DFT (r2SCAN) run on WMoB in Fmmm finished: formation energy = -0.3 eV/atom
DFT (r2SCAN) run on Ba₃La₂Sb₃ in No. 193 finished: formation energy = -1.1 eV/atom
DFT (r2SCAN) run on InHf3N2 in P63/mmc finished: formation energy = -1.4 eV/atom
DFT (r2SCAN) run on Ta₄C₃ in No. 221 finished: formation energy = -0.5 eV/atom
DFT (r2SCAN) run on FeNiBeSi in F-43m finished: formation energy = -0.4 eV/atom
DFT (r2SCAN) run on GaAl₂GeSiAs₃ in No. 160 finished: formation energy = -0.4 eV/atom
DFT (r2SCAN) run on SrIn₂O₄ in No. 227 finished: formation energy = -2.2 eV/atom
DFT (r2SCAN) run on AcSnGe in No. 74 finished: formation energy = -0.7 eV/atom
DFT (r2SCAN) run on MgGaAlSnO₆ in No. 33 finished: formation energy = -2.5 eV/atom
DFT (r2SCAN) run on AgCuWS₄ in No. 23 finished: formation energy = -0.5 eV/atom
DFT (r2SCAN) run on YCuSb in No. 160 finished: formation energy = -0.8 eV/atom
DFT (r2SCAN) run on RbCuZrS3 in Pnma finished: formation energy = -1.5 eV/atom
DFT (r2SCAN) run on MgVOsIr in No. 99 finished: formation energy = -0.4 eV/atom
DFT (r2SCAN) run on MgBeSi₂As₄ in No. 82 finished: formation energy = -0.3 eV/atom
rev-vdW-DF2 run on Na2CuSb in P63/mmc finished: formation energy = -0.3 eV/atom
DFT (r2SCAN) run on Rh₅Cu₃Ga₁₁ in No. 160 finished: formation energy = -0.5 eV/atom
DFT (r2SCAN) run on Na₂CuZnAl₃Si₂ in No. 44 finished: formation energy = -0.1 eV/atom
DFT (r2SCAN) run on Ta₂W₂As in No. 139 finished: formation energy = 0.0 eV/atom
DFT (r2SCAN) run on Au2Ti6N5 in R-3m finished: formation energy = -1.6 eV/atom
DFT (r2SCAN) run on SrAs in No. 71 finished: formation energy = -1.2 eV/atom
DFT (r2SCAN) run on TiSi in P213 finished: formation energy = -0.5 eV/atom; vs observed: TiSi (orthorhombic, Pnma): formation enthalpy = -0.85 eV/atom
r2SCAN+rVV10 run on monoclinic BaCO₃ finished: formation energy = -2.5 eV/atom; vs observed: BaCO3 (witherite, Pnma): formation enthalpy = -1216.3 kJ/mol (298 K)
DFT (r2SCAN) run on cubic pyrochlore Ca₂Nb₂O₇ finished: formation energy = -3.2 eV/atom; vs observed: Ca2Nb2O7 (P21): formation enthalpy = -3346 kJ/mol (298.15 K)
DFT (r2SCAN) run on MnFe₂Hg in No. 129 finished: formation energy = 0.1 eV/atom